compound  symmetry  measured  theory  remark  polycrystalline longitudinal elastic wave velocity vl [km s⁻¹]  transverse acoustic velocity vT in polycrystalline form [km s⁻¹]  ΘD (elastic) [K]
rock-salt HfN  Fm-3m  Debye temperature 421 K (B1, calorimetric, computed per mole of metal atoms, not per mole of all atoms, low-temperature specific heat)  SevenNet-0 (machine-learned potential)  -  5.438  2.610  385.1
Mg2SiGeP4  I-4  -  GGA-PBEsol  -  6.534  3.418  410.6
zinc blende SiGe  -  -  r²SCAN  -  6.595  4.049  480.0
A15 Ta3Au  Pm-3n  -  r²SCAN  -  4.302  2.130  273.1
Pt3PdSc4Sb4  P-43m  -  GGA-PBEsol  -  4.682  2.515  303.5
In2GaAlSb3As  Pmm2  -  PET-OMat-S (machine-learned potential)  -  3.859  2.164  227.0
Sn3SiGe4  P-43m  -  GGA-PBEsol  -  4.453  2.582  286.0
InAl5P2As3Sb  P1  -  PET-MAD-S 1.6 (machine-learned potential)  -  5.483  3.094  355.5
MoTa2N3  R32  -  GGA-PBEsol  -  7.023  4.036  611.2
Ga4In2P3As3  Cm  -  PET-OMAD-S (machine-learned potential)  -  4.766  2.662  309.9
lanthanum ferrite  Pm-3m  -  r²SCAN  doubtful  6.175  3.491  509.1
rock salt lead telluride  Fm-3m  longitudinal speed of sound 2807 m/s, or 2.807 km/s, transverse speed of sound 1600 m/s (NaCl type), Debye temperature 176.7 K (rock salt, 0 K, from elastic constants, ultrasonic wave velocity)  GGA-PBEsol  -  3.124  1.806  185.3
MgZn3Se4  P-43m  -  GGA-PBE  -  4.278  2.236  256.8
In3Ga3AsSb5  Cm  -  PET-OMat-S (machine-learned potential)  -  3.652  2.054  214.2
Pt  Fm-3m  longitudinal speed of sound 4080 m/s, or 4.08 km/s (fcc, 293 K), transverse speed of sound 1730 m/s (293 K), Debye temperature 230 K (moderate-temperature value)  r²SCAN  -  4.045  1.619  219.9
Zn4Te3Se  P-43m  -  Stillinger-Weber (force field)  -  4.207  2.149  239.3